First-principles data

formula; space group; functional; volume per atom [Å³ per atom]; measured
cubic Laves phase NdMg2; -; r²SCAN; 27.2; volume = 27.16 Å³/atom (diffraction)
Cs2PtAs2; Cmcm; r²SCAN; 34.5; -
LiRe2Al2; I4/mmm; r²SCAN+rVV10; 14.2; -
La2IrGe2; C2/m; r²SCAN+rVV10; 23.4; -
SrSnS2; P21/c; r²SCAN+rVV10; 25.9; -
CdZn25OS25; R3; HSE; 19.8; -
Rb3MoO4(OH); C2; r²SCAN; 18.9; -
SnSbTe; P3m1; r²SCAN+rVV10; 31.8; -
HfGeS; P4/nmm; r²SCAN; 17.4; volume = 17.25 Å³/atom (diffraction)
Ba3ErRhO6; R-3c; r²SCAN; 15.9; -
UCu2Sn2; P4/nmm; r²SCAN; 20.6; -
YCu2; P6/mmm; r²SCAN; 18.2; YCu2 (Imma): volume = 18.07 Å³/atom (diffraction)
Cs8Nb2O9; P-1; r²SCAN; 26.4; -
TiO(SeO4); P4/n; r²SCAN+rVV10; 11.7; -
Li3AlSiO5; Pna21; r²SCAN; 9.9; volume = 9.91 Å³/atom (296 K, diffraction)
BaIBr; Pnma; r²SCAN+rVV10; 36.9; -